- cesium thallium trichloride (Fm-3m): rSCAN calculated band gap 1.24 eV; vs expt.: CsTlCl3 (perovskite): optical gap 2.5 eV (approximate)
- Hf1 N5 Ti1 Zr3 (Cm): PET-MAD-S 1.6 (machine-learned potential) formation energy from the elements -1.95 eV atom⁻¹
- As2 O1 Sr4 (I4/mmm), uniaxially strained by -1.5% along [110]: PBEsol (remark: without LO-TO splitting) highest Γ-point phonon frequency 368 cm-1
- RbAu (Pm-3m): PET-OMat-S (machine-learned potential) modulus of rigidity (Hill average) 7.30 GPa, Young's modulus (Voigt–Reuss–Hill average) 18.27 GPa, elastic stiffness constant C11 21.88 GPa, elastic stiffness constant C12 7.43 GPa, elastic stiffness constant C44 7.35 GPa, Voigt-Reuss-Hill Poisson ratio ν_VRH 0.251
- Br2 Hg1 P2 Y2 (R3m): PBE V/N 30.3 Å³ per atom
- ZrTiO4 (P21): MACE-MPA-0 (machine-learned potential) formation energy from the elements -3.30 eV atom⁻¹; vs expt.: ZrTiO4 (Pbcn): formation enthalpy -2024.1 kJ/mol (298 K)
- BaBi2Ni2O7 (R32): r2SCAN calculated E_CBM − E_VBM over the mesh k-points only (may exceed the true E_g, taken as 0 if below 0.1 eV) 1.45 eV
- hexagonal tungsten mononitride (P-6m2): PBEsol V/N 10.1 Å³ per atom; vs expt.: volume 10.23 Å³/atom (diffraction)
- barium aluminum tantalate (P4/mmm): r2SCAN calculated E_g (direct) 1.699 eV
- Mn6AlGaC2 (P4/mmm): PBE calculated band gap 0.00 eV
- Al1 B1 Ga1 N3 (P3m1): PBE+D2 hole effective mass m_h* harmonically averaged over directions 0.753 m_0
- LiAuTe (Fddd), -1.5% uniaxial strain along [010]: PET-OMAD-S (machine-learned potential) V/N 25.4 Å³ per atom
- As1 In3 Sb2 (Imm2): PET-MAD-S 1.6+D3(BJ) (machine-learned potential) formation energy from the elements -0.25 eV atom⁻¹
- Al2 In1 Sb3 (Imm2): PET-MAD-S 1.6 (machine-learned potential) V/N 31.2 Å³ per atom
- S1 Se3 Ta2 (R3m), (0001)-plane biaxial strain: -1.5%: PBE+D3(BJ) (remark: doubtful) density of states within about 0.4 eV of the Fermi energy 0.625 states/eV per atom
- As1 In8 P1 Sb6 (Imm2), uniaxially strained by -0.75% along [100]: r2SCAN first-shell Sb bond distance (max.) 2.857 Å, average lateral strain 0.201 %